Simulation summary

formula  space group  system  theory  remark  result  observed
Sr2CrSbO6  C2/m  (11-1) surface  r2SCAN+U  perhaps lowered by a distortion  surface formation energy 1.5 J/m²  -
Ti5CO2N2  C2/m  -  the RPA on the bulk modulus (on r2SCAN's orbitals)  -  bulk modulus K calculated within the RPA 250 GPa  -
Ga2GeO5  Pnnm  -  r²SCAN  -  mass per unit volume 4.94 g cm⁻³; E_hull (compound itself excluded from the hull) 14 meV atom⁻¹; E_coh per atom 4.94 eV atom⁻¹  density 4.98 g/cm³
Li2KBO3  Pnma  -  r²SCAN  -  K_0 52 GPa  -
Tb5GeSi2  I4/mcm  without spin polarization  r²SCAN  -  ΔE_f -0.8 eV atom⁻¹  -
ZnBe3Te4  P-43m  -  HSE06  -  theoretical E_gap 2.7 eV  -
CdBa2As2  Cmc21  -  r2SCAN+rVV10  -  mass per unit volume 5.53 g cm⁻³; E_hull (compound itself excluded from the hull) -60 meV atom⁻¹; E_coh per atom 3.54 eV atom⁻¹  -
LiLa4NiO8  Cmmm  (001) surface  r²SCAN  may be polar  surface formation energy 1.3 J/m²  -
YFe6Ga6  Immm  -  r²SCAN  -  average volume per atom 14 Å3/atom  -
Co4Fe3  I4/mmm  -  r²SCAN  -  net magnetic moment μ 2.3 μB/atom  -
Ho2O2Se  I4/mmm  -  r2SCAN, on the structure from r2SCAN, of the electrons alone, at long wavelengths  -  n_r2SCAN 2.362; optical birefringence from the r2SCAN functional 0.244  -
GaZnPS  R3m  -  r2SCAN+rVV10  -  ΔE_f -0.7 eV atom⁻¹  -
monoclinic sodium antimony disulfide  -  (010)-oriented surface  r2SCAN+rVV10  -  ionisation energy 4.7 eV  -
ZrHf2B6  P6/mmm  (10-12)-oriented surface  r²SCAN  -  surface formation energy 3.4 J/m²  -
InMgSc  P-62m  -  r²SCAN  -  shear modulus 44 GPa; Young's modulus (Y) 107 GPa  -
VCuSb2S6  P1  -  r2SCAN+rVV10  -  magnetization 0.00 T  -
Ga2Ti6C  P4/mmm  plane: (1 1 2), along: 1 -1 0  r²SCAN  -  theoretical shear strength 17.02 GPa; shear strain at peak stress 32 %  -
MgGa2GeN4  Pmn21  -  HSE06  -  theoretical E_gap 3.6 eV  -
La4SbSe3  I4/mmm  -  r2SCAN+rVV10  -  mass per unit volume 6.35 g cm⁻³; E_hull (compound itself excluded from the hull) 16 meV atom⁻¹; E_coh per atom 5.55 eV atom⁻¹; density of states at the Fermi energy 0.53 per eV per atom  -
Al2SiTe  I-42d  -  HSE06  -  theoretical E_gap 1.6 eV  -
MnCd3Te4  Pmm2  -  HSE06  -  theoretical E_gap 1.9 eV  -
Al2VO5  C2/c  -  r2SCANh  -  theoretical minimum direct energy gap 2.50 eV; mass per unit volume 4.22 g cm⁻³; E_hull (compound itself excluded from the hull) 36 meV atom⁻¹  -
α-barium pentafluoroaluminate  -  -  HSE06  -  theoretical minimum direct energy gap 10.01 eV; theoretical E_gap with SO coupling 10.01 eV  -
geikielite (MgTiO3)  R-3  -  AFQMC on the volume (with the RPA's size correction)  -  auxiliary-field QMC bulk modulus B 162.8 GPa; V_AFQMC 10.24 Å3/atom; auxiliary-field quantum Monte Carlo correction to the volume 0.1 %  bulk modulus 161 GPa (single crystal, high-pressure single-crystal X-ray diffraction), volume 10.25 Å³/atom (diffraction)
W7Cr  Im-3m  -  r²SCAN  -  K_0 306 GPa  -
Cd2SiTe4  I-42m  -  HSE06  -  theoretical E_gap 2.4 eV  -
tricopper silicide  P63/mmc  -  r²SCAN  -  shear modulus 62 GPa; Young's modulus (Y) 166 GPa  -
Fe9O10  P-1  -  HSE06  -  net magnetic moment μ 0.0 μB/atom  -
half-Heusler RuNbSb  F-43m  -  r²SCAN  -  K_0 182 GPa  -
SbF3  Ama2  (010) surface  r2SCAN+rVV10  -  surface formation energy 0.3 J/m²  -
Sn3CuHf5  P63/mcm  (10-10)-oriented surface  GGA-PBEsol  -  workfunction 4.4 eV  -
KC3O5N4H  P21/c  -  r²SCAN  -  ΔE_f -0.3 eV atom⁻¹  -